Simulation summary

Pd5CuZn4 (P4/mmm)
functional: r²SCAN
EFG V_zz (Cu): 0.83 ×10²¹ V/m²
asymmetry parameter of the electric field gradient at Cu: 0.00
unsigned quadrupole coupling constant (QCC) of Cu: 4.41 MHz
highest NQR transition frequency for Cu: 2.21 MHz

tetragonal LaCrRuP2 (I-4m2, #119)
functional: r²SCAN
EFG V_zz (P): -2.17 ×10²¹ V/m²
asymmetry parameter of the electric field gradient at P: 0.72

rhombohedral Sc4Rh2PdSn (R-3m, #166)
functional: r²SCAN
EFG V_zz (Sn): 0.23 ×10²¹ V/m²
asymmetry parameter of the electric field gradient at Sn: 0.00

tetragonal Rb2Yb2SbP (P4mm, #99)
functional: r2SCAN+rVV10
EFG V_zz (Sb): 7.81 ×10²¹ V/m²
asymmetry parameter of the electric field gradient at Sb: 0.00
unsigned quadrupole coupling constant (QCC) of Sb: 103 MHz
highest NQR transition frequency for Sb: 30.8 MHz
EFG V_zz (P): 1.58 ×10²¹ V/m²
asymmetry parameter of the electric field gradient at P: 0.00

tetragonal Ni2PdZn4 (I4/mmm, #139)
functional: r²SCAN
EFG V_zz (Ni): -1.25 ×10²¹ V/m²
asymmetry parameter of the electric field gradient at Ni: 0.28
unsigned quadrupole coupling constant (QCC) of Ni: 4.88 MHz
highest NQR transition frequency for Ni: 2.47 MHz
EFG V_zz (Pd): 7.53 ×10²¹ V/m²
asymmetry parameter of the electric field gradient at Pd: 0.00

CUBICON-type Na3VP3O9N
functional: r2SCAN+U
EFG V_zz (V): 8.41 ×10²¹ V/m²
asymmetry parameter of the electric field gradient at V: 0.00
unsigned quadrupole coupling constant (QCC) of V: 10.6 MHz
highest NQR transition frequency for V: 2.27 MHz
EFG V_zz (P): 4.19 ×10²¹ V/m²
asymmetry parameter of the electric field gradient at P: 0.73

orthorhombic BaAu2InSe4 (I222, #23)
functional: r2SCAN+rVV10
EFG V_zz (Ba): -0.97 ×10²¹ V/m²
asymmetry parameter of the electric field gradient at Ba: 0.78
unsigned quadrupole coupling constant (QCC) of Ba: 5.54 MHz
highest NQR transition frequency for Ba: 3.04 MHz
EFG V_zz (In): -0.61 ×10²¹ V/m²
asymmetry parameter of the electric field gradient at In: 0.77

Li2AlBr5 (Pnnm)
functional: r2SCAN+rVV10
EFG V_zz (Al): 0.78 ×10²¹ V/m²
asymmetry parameter of the electric field gradient at Al: 0.48
unsigned quadrupole coupling constant (QCC) of Al: 2.77 MHz
highest NQR transition frequency for Al: 0.798 MHz

monoclinic Th4GeAsS2 (P2/m, #10)
functional: r2SCAN+rVV10
EFG V_zz (Ge): 0.43 ×10²¹ V/m²
asymmetry parameter of the electric field gradient at Ge: 0.50
unsigned quadrupole coupling constant (QCC) of Ge: 2.05 MHz
highest NQR transition frequency for Ge: 0.334 MHz
EFG V_zz (As): -0.84 ×10²¹ V/m²
asymmetry parameter of the electric field gradient at As: 0.75

monoclinic Tl2Cu2HfS4 (C2/m, #12)
functional: r²SCAN
EFG V_zz (Tl): -5.78 ×10²¹ V/m²
asymmetry parameter of the electric field gradient at Tl: 0.07
EFG V_zz (Cu): 1.07 ×10²¹ V/m²
asymmetry parameter of the electric field gradient at Cu: 0.66
unsigned quadrupole coupling constant (QCC) of Cu: 5.67 MHz
highest NQR transition frequency for Cu: 3.03 MHz

orthorhombic K2CuVTe4 (Fddd, #70)
functional: r2SCAN+rVV10
EFG V_zz (K): -0.35 ×10²¹ V/m²
asymmetry parameter of the electric field gradient at K: 0.82
unsigned quadrupole coupling constant (QCC) of K: 0.514 MHz
highest NQR transition frequency for K: 0.284 MHz
EFG V_zz (Cu): -0.82 ×10²¹ V/m²
asymmetry parameter of the electric field gradient at Cu: 0.46

orthorhombic Ca3LaS4 (Cmmm, #65)
functional: r²SCAN
EFG V_zz (La): -0.83 ×10²¹ V/m²
asymmetry parameter of the electric field gradient at La: 0.98
unsigned quadrupole coupling constant (QCC) of La: 4.14 MHz
highest NQR transition frequency for La: 0.796 MHz

orthorhombic Hf2NbVGe2 (Immm, #71)
functional: r²SCAN
EFG V_zz (Ge): 2.52 ×10²¹ V/m²
asymmetry parameter of the electric field gradient at Ge: 0.19
unsigned quadrupole coupling constant (QCC) of Ge: 11.9 MHz
highest NQR transition frequency for Ge: 1.98 MHz

monoclinic Ba3Fe2Ta6O21 (C2/c, #15)
functional: r2SCAN+U
EFG V_zz (Fe): 1.67 ×10²¹ V/m²
asymmetry parameter of the electric field gradient at Fe: 0.72

hexagonal dihafnium sulfide (P63/mmc, #194)
functional: r²SCAN
EFG V_zz (Hf): -0.76 ×10²¹ V/m²
asymmetry parameter of the electric field gradient at Hf: 0.00
unsigned quadrupole coupling constant (QCC) of Hf: 62.3 MHz
highest NQR transition frequency for Hf: 13.4 MHz
EFG V_zz (S): 1.96 ×10²¹ V/m²
asymmetry parameter of the electric field gradient at S: 0.00

Ni2In-type calcium hydride (P63/mmc, #194)
functional: r²SCAN
EFG V_zz (Ca): 3.83 ×10²¹ V/m²
asymmetry parameter of the electric field gradient at Ca: 0.00
unsigned quadrupole coupling constant (QCC) of Ca: 3.78 MHz
highest NQR transition frequency for Ca: 0.809 MHz
observed: CaH2 (Pnma): field gradient asymmetry = 0.7 (for Ca, give or take 0.2, by solid-state nuclear magnetic resonance, on a powder), quadrupole coupling = 1.2 MHz (for Ca, give or take 0.1, for ⁴³Ca, by solid-state nuclear magnetic resonance, on a powder)

orthorhombic TlScP2S6 (Fdd2, #43)
functional: r2SCAN+rVV10
EFG V_zz (Tl): -8.39 ×10²¹ V/m²
asymmetry parameter of the electric field gradient at Tl: 0.15
EFG V_zz (Sc): -0.96 ×10²¹ V/m²
asymmetry parameter of the electric field gradient at Sc: 0.79
unsigned quadrupole coupling constant (QCC) of Sc: 5.13 MHz
highest NQR transition frequency for Sc: 1.03 MHz

rhombohedral La2SiTe (R-3m, #166)
functional: r2SCAN+rVV10
EFG V_zz (La): 0.26 ×10²¹ V/m²
asymmetry parameter of the electric field gradient at La: 0.00
unsigned quadrupole coupling constant (QCC) of La: 1.31 MHz
highest NQR transition frequency for La: 0.282 MHz
EFG V_zz (Si): 0.32 ×10²¹ V/m²
asymmetry parameter of the electric field gradient at Si: 0.00

rhombohedral KNaF2 (R-3m, #166)
functional: r²SCAN
EFG V_zz (K): -2.69 ×10²¹ V/m²
asymmetry parameter of the electric field gradient at K: 0.00
unsigned quadrupole coupling constant (QCC) of K: 3.92 MHz
highest NQR transition frequency for K: 1.96 MHz
EFG V_zz (Na): 0.66 ×10²¹ V/m²
asymmetry parameter of the electric field gradient at Na: 0.00

monoclinic Y2Ru2In3 (C2/m, #12)
functional: r²SCAN
EFG V_zz (Y): -7.48 ×10²¹ V/m²
asymmetry parameter of the electric field gradient at Y: 0.15
EFG V_zz (Ru): -8.07 ×10²¹ V/m²
asymmetry parameter of the electric field gradient at Ru: 0.86
unsigned quadrupole coupling constant (QCC) of Ru: 89.8 MHz
highest NQR transition frequency for Ru: 24.3 MHz

tetragonal RhCu5Au2 (I4/mmm, #139)
functional: r²SCAN
EFG V_zz (Rh): -1.70 ×10²¹ V/m²
asymmetry parameter of the electric field gradient at Rh: 0.00

Mn2Pd5Ge (Pbam)
functional: r²SCAN
EFG V_zz (Mn): 0.96 ×10²¹ V/m²
asymmetry parameter of the electric field gradient at Mn: 0.97
unsigned quadrupole coupling constant (QCC) of Mn: 7.64 MHz
highest NQR transition frequency for Mn: 2.03 MHz
EFG V_zz (Ge): 5.51 ×10²¹ V/m²
asymmetry parameter of the electric field gradient at Ge: 0.09

monoclinic Zn4MnSe5 (Cm, #8)
functional: r²SCAN
EFG V_zz (Mn): -0.76 ×10²¹ V/m²
asymmetry parameter of the electric field gradient at Mn: 0.08
unsigned quadrupole coupling constant (QCC) of Mn: 6.07 MHz
highest NQR transition frequency for Mn: 1.82 MHz

rhombohedral CoNi2Sn4 (R-3m, #166)
functional: r²SCAN
EFG V_zz (Co): 1.80 ×10²¹ V/m²
asymmetry parameter of the electric field gradient at Co: 0.85
unsigned quadrupole coupling constant (QCC) of Co: 18.2 MHz
highest NQR transition frequency for Co: 3.60 MHz
EFG V_zz (Ni): -1.21 ×10²¹ V/m²
asymmetry parameter of the electric field gradient at Ni: 0.51